V2Cu2AlIn [P4/nmm], 2 + 2 superlattice by r²SCAN -> crystallographic density Dx 7.176 g cm⁻³, mean distance to the closest neighbouring atom 2.558 Å, a-axis length 3.123 Å, unit cell dimension c 17.59 Å, mean bond length at the Al site for 14-fold coordination 2.786 Å, mean bond length at the In site for 14-fold coordination 2.920 Å
VWIr4 [P2/m, no. 10], 1 + 1 superlattice by r²SCAN -> crystallographic density Dx 19.48 g cm⁻³, mean distance to the closest neighbouring atom 2.653 Å, a-axis length 6.516 Å, cell parameter along the b axis 2.742 Å, unit cell dimension c 9.898 Å, lattice parameter β (conventional cell) 104.6 deg
MnCo2Al2Ga2 [P4mm], 1 + 1 superlattice by PBEsol -> crystallographic density Dx 6.726 g cm⁻³, mean distance to the closest neighbouring atom 2.426 Å, a-axis length 3.986 Å, unit cell dimension c 5.692 Å, mean bond length at the Ga site for 12-fold coordination 2.644 Å, mean bond length at the Al site for 12-fold coordination 2.649 Å
Hf2ZrSnS7Te [Cm], 1 + 1 superlattice by r2SCAN+D3(BJ) -> crystallographic density Dx 5.298 g cm⁻³, mean distance to the closest neighbouring atom 2.556 Å, a-axis length 25.30 Å, cell parameter along the b axis 3.650 Å, unit cell dimension c 6.452 Å, lattice parameter β (conventional cell) 104.8 deg
Hf4C [Pm-3m] by r²SCAN -> crystallographic density Dx 12.82 g cm⁻³, a-axis length 4.547 Å, mean bond length at the Hf site for 2-fold coordination 2.509 Å
ordered Si0.5Ge0.5S2 [P-3m1, no. 164], 2 + 2 superlattice by HSE06+D3 -> crystallographic density Dx 3.311 g cm⁻³, mean distance to the closest neighbouring atom 2.338 Å, a-axis length 3.323 Å, unit cell dimension c 24.01 Å, mean bond length at the Si site for 6-fold coordination 2.310 Å, mean bond length at the Ge site for 6-fold coordination 2.367 Å
HfCo4Zn [F-43m] by PBEsol -> crystallographic density Dx 10.90 g cm⁻³, mean distance to the closest neighbouring atom 2.472 Å, a-axis length 6.637 Å, mean bond length at the Co site for 6-fold coordination 2.347 Å
C15 ScAl2 by r²SCAN -> crystallographic density Dx 3.047 g cm⁻³, mean distance to the closest neighbouring atom 2.825 Å, a-axis length 7.555 Å, mean bond length at the Sc site for 16-fold coordination 3.167 Å; vs experiment: density = 3.017 g/cm³ (X-ray density), a = 7.58 Å (powder XRD)
Na2ZnFeF6 [C2/m, no. 12], 1 + 1 superlattice by PBEsol -> crystallographic density Dx 4.056 g cm⁻³, mean distance to the closest neighbouring atom 2.097 Å, a-axis length 10.23 Å, cell parameter along the b axis 3.023 Å, unit cell dimension c 7.442 Å, lattice parameter β (conventional cell) 90.50 deg
BaSrEuBi2 [P2/m], 1 + 1 superlattice by PBEsol -> crystallographic density Dx 6.611 g cm⁻³, mean distance to the closest neighbouring atom 3.352 Å, a-axis length 7.092 Å, cell parameter along the b axis 5.678 Å, unit cell dimension c 9.918 Å, lattice parameter β (conventional cell) 90.52 deg
EuZnGe [P63/mmc, no. 194] by PBEsol -> crystallographic density Dx 7.506 g cm⁻³, mean distance to the closest neighbouring atom 2.708 Å, a-axis length 4.268 Å, unit cell dimension c 8.131 Å, mean bond length at the Ge site for 3-fold coordination 2.464 Å; vs experiment: a = 4.37, c = 8.599 Å (hexagonal ZrBeSi-type, single crystal, 300 K, synchrotron single-crystal XRD)
CaCdSi2O6 [P4/mmm, no. 123], 1 + 1 superlattice by HSE06 -> crystallographic density Dx 5.562 g cm⁻³, mean distance to the closest neighbouring atom 1.932 Å, a-axis length 3.570 Å, unit cell dimension c 7.137 Å, mean bond length at the Ca site for 12-fold coordination 2.520 Å, mean bond length at the Cd site for 12-fold coordination 2.528 Å
Y2Si3Ge3 [C2/m], 2 + 2 superlattice by r²SCAN -> crystallographic density Dx 5.017 g cm⁻³, mean distance to the closest neighbouring atom 2.537 Å, a-axis length 21.06 Å, cell parameter along the b axis 3.944 Å, unit cell dimension c 7.651 Å, lattice parameter β (conventional cell) 90.02 deg
VCrB2 [Amm2, no. 38], 1 + 1 superlattice by r²SCAN -> crystallographic density Dx 6.019 g cm⁻³, mean distance to the closest neighbouring atom 1.981 Å, a-axis length 2.928 Å, cell parameter along the b axis 2.973 Å, unit cell dimension c 7.897 Å, mean bond length at the Cr site for 7-fold coordination 2.212 Å
Sc4AuCuAgCd [R-3m, no. 166], 2 + 2 superlattice by r²SCAN -> crystallographic density Dx 7.018 g cm⁻³, mean distance to the closest neighbouring atom 2.868 Å, a-axis length 4.797 Å, unit cell dimension c 47.06 Å, mean bond length at the Ag site for 14-fold coordination 3.152 Å, mean bond length at the Cu site for 14-fold coordination 3.126 Å
BaSrMgZnN [Pmmm], 3 + 3 superlattice by r²SCAN -> crystallographic density Dx 4.218 g cm⁻³, mean distance to the closest neighbouring atom 2.634 Å, a-axis length 4.139 Å, cell parameter along the b axis 5.542 Å, unit cell dimension c 16.92 Å, mean bond length at the Ba site for 2-fold coordination 2.858 Å